Simulation summary

According to DFT (r2SCAN), Sc2Ge2O5 (space group #164) has an electron effective mass m* of 0.61 m_e.

At the DFT-PBEsol level, Co2Pt2SiGe (space group #156) shows a magnetic moment of 0.18 μB/atom.

According to DFT-PBEsol, B1 HfN (uniaxial [001] strain of -3%) (remark: without LO-TO splitting) has a maximum zone-center phonon frequency (no LO-TO splitting) of 604 cm⁻¹.

According to MACE-MPA-0 (machine-learned potential), InCuO (space group #111) has a frequency of the lowest Γ-point optical mode (negative values denote imaginary frequencies) of -26.06 cm⁻¹.

In the lab, unstrained SiC (6H, P63mc) shows an electron mass of 0.69 m_e. At the GLLB-SC level, 6H-SiC (space group P63mc) (+1% uniaxial strain along [11-20], other dimensions held) (remark: doubtful: the k-points may have missed a band edge, or a crossing of bands) shows an electron effective mass m* of 0.50 m_e.

At the DFT-PBEsol level, HfSn2S6 (space group C2/m) shows a theoretical minimum direct band gap of 0.797 eV.

When unstrained TlPbI3 (Cmcm) is measured, the band gap is 2.3 eV. At the HSEsol level, TlPbI3 (space group #63) (sheared by +3% between the [001] and [100] axes) shows a theoretical bandgap of 2.81 eV.

According to DFT-PBEsol, AgBiNb2O6 (space group #25) has a crystal density of 7.983 g/cm³, a mean nearest-neighbour distance of 2.038 Å, an a-axis lattice constant of 3.708 Å, a lattice constant b of 7.759 Å, a cell parameter along the c axis of 4.328 Å and a mean Ag-site bond distance (CN = 16) of 2.940 Å.

At the DFT-PBEsol level, In4AlP5 (space group #44) shows an electron effective mass m* of 0.07 m_e.

At the vdW-DF-cx level, SnNbMoSe6 (space group #156) (pressurized to 4 GPa) shows a DOS near E_F (about ±0.2 eV) of 0.408 states/eV per atom.

At the DFT (LDA) level, cubic BaPbO3 (space group #221) (remark: doubtful) shows a DOS near E_F (about ±0.2 eV) of 0.102 states/eV per atom.

At the optB88-vdW level, Ta3NbSe10 (space group #99) shows a DOS near E_F (about ±0.4 eV) of 0.516 states/eV per atom.

Measurements on BaZnF4 (Cmc21) at ambient pressure find a volume of 14.83 Å³/atom (150 K, diffraction). At the PBE+D3(BJ) level, BaZnF4 (space group R-3m) (at 5 GPa) shows a volume per atom of 14.5 Å3/atom.

According to DFT-PBEsol, Mg2CdZn2Te5 (space group #44) (+1.5% isotropic strain within the (010) plane) has an elastic strain energy of 3.204 meV atom⁻¹ and an avg. in-plane stress (+ = tension) of 1.090 GPa.

At the MACE-MPA-0 (machine-learned potential) level, Na5CoSO2 (space group #123) (-1.5% biaxial (001) strain at constant perpendicular cell length) shows an elastic strain energy of 2.277 meV atom⁻¹ and an avg. in-plane stress (+ = tension) of -1.285 GPa.

According to vdW-DF-cx, ScGaO3 (space group #194) has a theoretical bandgap of 2.93 eV.

According to DFT-PBEsol, Ba2LaTaO6 (space group #148) has an electron effective mass m* of 0.80 m_e.

According to MACE-MPA-0 (machine-learned potential), GaAl2Sb3 (space group #44) (uniaxial [010] strain of +0.75%) has an elastic strain energy of 0.360 meV atom⁻¹ and a stress along the uniaxial loading direction (positive for tension) of 0.513 GPa.

According to LAK, La2FeCoO6 (space group #12) has a magnetic moment of 0.50 μB/atom.

According to rSCAN, MgSiN2 (space group R3m) (+3% biaxial strain in the (0001) plane) (remark: doubtful) has a reciprocal of the direction-averaged inverse hole effective mass of 0.948 m_e.

At the DFT-PBE level, cubic Na2WO4 (+0.8% isotropic strain within the (001) plane) shows an electron effective mass m* of 0.55 m_e.

At the EAM (force field) level, CoCu2Al2 (space group #160) (+2% isotropic strain within the (0001) plane) shows an elastic strain energy of 4.801 meV atom⁻¹ and an avg. in-plane stress (+ = tension) of 2.801 GPa.

Experimentally, unstrained PtS2 (P-3m1) has a band gap of 0.95 eV (layer-type structure). According to r²SCAN0, PtS2 (space group #164) (-1.6% isotropic strain within the (0001) plane) has a theoretical bandgap of 1.40 eV.

At the DFT-PBE level, Ba2SnTiO6 (space group #123) shows a formation energy per atom of -2.62 eV/atom.

At the PBE+D3(BJ) level, TaSn2Se6 (space group #164) shows a DOS near E_F (about ±0.2 eV) of 0.264 states/eV per atom.

According to DFT-PBE, Ga2Al2SnO8 (space group #12) (uniaxial [001] strain of +3%) has a volume per atom of 11.5 Å3/atom.

Measurements on unstrained Cs3Sb (DO3, Fm-3m) find a band gap of 1.6 eV. According to RPBE, cubic Cs3Sb (uniaxial [110] strain of +2.4%) has a theoretical bandgap of 1.05 eV.

At the DFT-PBEsol level, Al2NAs (space group #6) (constrained to the Ga2NAs lattice) shows a DOS near E_F (about ±0.4 eV) of 0.056 states/eV per atom.

At the PBE+D3(BJ) level, Bi2Sb2Se3Te3 (space group #8) shows a volume per atom of 30.3 Å3/atom.

At the PET-OMat-S (machine-learned potential) level, HfZrSnO6 (space group P3m1) (at 5 GPa) shows a volume per atom of 10.9 Å3/atom.

Measurements on CuGaTe2 (I-42d) find a Young's modulus of 60.4 GPa (chalcopyrite, ultrasound). At the DFT-PBEsol level, chalcopyrite CuGaTe2 (space group I-42d) shows a G_VRH of 26.63 GPa, a VRH-averaged elastic modulus E of 69.13 GPa, a C11 of 80.14 GPa, a C12 of 45.90 GPa and a C13 of 45.41 GPa.

According to rev-vdW-DF2, NbSnS2Se2 (space group P3m1) (+0.8% biaxial strain in the (0001) plane) has a volume per atom of 23.0 Å3/atom.